Simulation summary

phonons alone in r2SCAN, at 300 K predicts that SrRh2Ge2 (I4/mmm) has an electron MFP at 300 K (r²SCAN, incl. SOC correction if any) of 14.8 nm and a resistivity due to electron-phonon scattering at 300 K of 15.21 micro-ohm cm. r2SCAN+rVV10 gives Mg2HgCdSe4 (I-42m) a LTC in the direction of easiest heat flow at 300 K from the phonon Boltzmann equation at the r2SCAN level of 2.22 W/m·K and a κ_L/κ_L,bulk for 50 nm grains at 300 K (r2SCAN+vdW) of 59.8 %. Boltzmann equation in r2SCAN gives Cs2GeF6 (Fm-3m) a mean phonon Γ/ω (r2SCAN, 300 K) of 15.7 %. the Boltzmann equation for a metal (r2SCAN, scaled by Ziman's formula, with PBEsol's spin-orbit correction) predicts that ScPb (I4_1/amd) has an electron-phonon resistivity at 77 K in the Ziman approximation of 5.64 micro-ohm cm. r2SCAN gives the (101) surface of BaPdIn6 (P4/mmm) a γ_surf of 0.69 J/m². r2SCAN+rVV10 predicts that Sr2Ga (Pnma) has a mean atomic volume of 35.2 Å^3/atom. r2SCAN gives In2Te2S (Cc) an ε_∞ (r2SCAN) of 7.18. HSE06 gives SnGeS3 (P2_1/c) a calculated minimum direct band gap of 2.34 eV. Experiment gives SnGeS3 (P21/c) a band gap of 2.23 eV.